Simulation summary

vdW-DF-cx predicts that wurtzite ZnSe (P63mc) (+3% biaxial strain in the (0001) plane) (remark: without LO-TO splitting) has a top optical phonon of 216 cm⁻¹. In experiments on unstrained ZnSe (zincblende, F-43m), the highest zone-centre phonon is 207 cm⁻¹ (Raman scattering).
r2SCAN meta-GGA predicts that layered perovskite Li2SrTa2O7 (No. 139) has a hole mass (harmonic mean over directions) of 1.558 m_e.
r2SCAN meta-GGA gives Ti3CN2 (Immm) a volume of 9.7 Å³ per atom.
DFT (PBE) gives Sc2InGaO6 (No. 146) (+1.5% biaxial strain in (0001), no Poisson relaxation) a mean electron mass of 0.42 electron masses.